Computed values

Experiment gives GaBO3 (R-3c) a volume of 8.53 Å³/atom (100 K, diffraction). We ran PBE on calcite-type GaBO₃ and found that its volume per atom is 9 Å³ per atom.